DFT results

Within DFT (r2SCAN), ZnAlAsO (Pca2_1, No. 29) is found to have an electron band mass of 0.16 mₑ. Within DFT (r2SCAN), MgBeSi2As4 (I-4, No. 82) is found to have a lowest optical-branch frequency at the BZ center (negative for an imaginary mode) of 99.50 1/cm. AgCuSn2 (P4/mmm, No. 123) was studied in BLYP, where its calculated energy gap equals 0.0 eV. Within DFT (PBEsol), Na2SnZrTe4 (P2/m, No. 10) is found to have an atomic volume of 30 Å^3/atom. Within DFT (PBEsol), InAl3Sb2As2 (Cm, No. 8) ((010) biaxial strain, ε∥ = +1.6%, ε⊥ = 0) (remark: without LO-TO splitting) is found to have a highest-frequency Γ mode without LO–TO splitting of 333 1/cm. TiPtNiAl (F-43m) was studied in DFT-LDA, where its density of states within about 0.2 eV of the Fermi energy equals 0.861 states/eV per atom and its average band velocity magnitude at EF equals 2.905 10⁵ m/s. Within hybrid DFT (HSE06), Mg2CdZnSe4 (P3m1) is found to have a calculated energy gap of 2.4 eV. Within DFT (PBEsol), Hf3SiO8 (P-43m, No. 215) is found to have an atomic volume of 10 Å^3/atom. LiVF6 (C2/m, No. 12) was studied in DFT (r2SCAN) (remark: doubtful: two programs disagree under PBEsol), where its atomic volume equals 13 Å^3/atom. Y6AlGaSe4 (C2/m, No. 12) was studied in hybrid DFT (HSE06), where its density of states within about 0.4 eV of the Fermi energy equals 0.193 states/eV per atom and its Γ-point frequency of the computational cell's topmost phonon branch equals 307.0 1/cm. RbLaO2 (R-3m) was studied in r2SCAN+D3(BJ) (remark: doubtful), where its hole effective mass (harmonic mean over directions) equals 1.294 mₑ. GeSi3C3Sn (Cm, No. 8) was studied in TASK, where its electron band mass equals 0.23 mₑ. Within DFT (r2SCAN), Cu2TeS (Cmc2_1, No. 36) is found to have a compression modulus of 42 GPa. Cs2GeCl5Br (I4mm, No. 107) (ε_[110] = -0.8%, uniaxial) was studied in DFT (r2SCAN), where its lowest optical-branch frequency at the BZ center (negative for an imaginary mode) equals 47.87 1/cm. Experiment gives unstrained PdCoO2 (delafossite, R-3m) a highest zone-centre phonon of 730 cm⁻¹ (single crystal). delafossite PdCoO2 (biaxially strained by -1.6% in the (10-10) plane) was studied in DFT (r2SCAN) (remark: without LO-TO splitting), where its highest-frequency Γ mode without LO–TO splitting equals 748 1/cm. Within r2SCAN+SOC, WFe2Ni (P4/mmm, No. 123) (under an applied pressure of 7.5 GPa) is found to have a density of states within about 0.2 eV of the Fermi energy of 0.476 states/eV per atom, a maximum local spin moment of 1.616 μ_B and a maximum absolute m_orb over all atomic sites of 0.049 μ_B.